Computed values

When MoGeSi (I4mm) (+1.5% uniaxial strain along [001]) is calculated with PBEsol, the mean transverse strain is -0.283 %.
When Mg6SSe4Te (P3m1, trigonal) is calculated with PBE, the volume is 27 Å³ per atom.
We ran LDA on zirconium diselenide (Fm-3m, cubic) and found that its calculated band gap is 0.0 eV. In experiments on ZrSe2 (P-3m1), the band gap is 1.18 eV.
We ran PET-OMat-S (machine-learned potential) on CoFeN2 (P-4m2, tetragonal) (+1.6% biaxial strain parallel to (001)) (remark: without LO-TO splitting) and found that its top optical phonon is 611 cm⁻¹.
We ran LDA on 1T-hafnium diselenide and found that its lowest optical phonon at the zone centre (negative if imaginary) is 93.80 cm⁻¹.
When indium monotelluride (P6_3/mmc, hexagonal) is calculated with LDA, the volume is 29 Å³ per atom. In experiments on InTe (Fm-3m), the volume is 29.22 Å³/atom (diffraction).
When CdHgPCl (Pmm2, orthorhombic) (-2.4% biaxial strain parallel to (010)) is calculated with PBE, the calculated smallest direct gap is 1.044 eV.
We ran rigid-ion Morse (force field) on SnGe2O6 (C222, orthorhombic) (external pressure of 2.5 GPa) and found that its volume is 19 Å³ per atom.